formula	symmetry	system	method	result	experimental value
carbon dioxide	P4_2/mnm, #136	at 1 GPa	HSE06+D3	volume 13.7 A^3/atom	CO2 (Pa-3) at ambient pressure: volume = 14.82 Å³/atom (150 K, diffraction)
Pd6AuCu	P4/mmm	-	EAM (force field)	C44 67.63 GPa; VRH Poisson's ratio 0.385; longitudinal sound speed in the polycrystalline material 4.360 km s⁻¹; aggregate shear-wave velocity V_S 1.889 km s⁻¹; Θ_D (elastic) 259.2 K	-
ZrRuCoGa	P4/nmm	-	OFR2	DOS within ~0.4 eV of E_F 0.460 states/eV per atom; spin polarization near the Fermi level 3.16 %	-
IrRh2Fe3Co2	Fmmm	-	MACE-MPA-0 (machine-learned potential)	volume 12.9 A^3/atom	-
AgCuHgSe2SiTe2	C2, #5	-	HSE06	volume 27.1 A^3/atom	-
Hf2SnGeO8	I-4m2	+0.75% shear strain between [110] and [001]	HSE06	theoretical min. direct gap 5.096 eV	-
CoGa4Pd3Sr2	P-4m2, #115	-	GGA-PBEsol	magnetization M 0.00 Bohr magnetons per atom	-
PbSi3Sn4	Amm2, #38	-	v2-sregTM	DOS within ~0.2 eV of E_F 0.084 states/eV per atom	-
C5H5BO4	P2_1/c, #14	-	r²SCAN+D3(BJ)	d_min(B–first shell) 1.354 Å; longest center-to-vertex distance in the B coordination polyhedron 1.363 Å	-
Al4CoIr2	P4/mmm, #123	-	r²SCAN	mass density 9.110 g/cm³; average distance from each atom to its closest neighbor 2.534 Å; unit-cell parameter a 4.168 Å; c-axis length 5.783 Å; average of the 8 shortest interatomic distances from the Ir site 2.537 Å	-
Br2I2SW	P1, #1	-	M05-2X	theoretical E_gap 4.06 eV	-
beta-mercury sulfide	F-43m, #216	-3.6% uniaxial strain along [111]	HSE06	E_strained − E_unstrained 8.358 meV/atom; uniaxial tensile stress (negative in compression) -2.553 GPa	-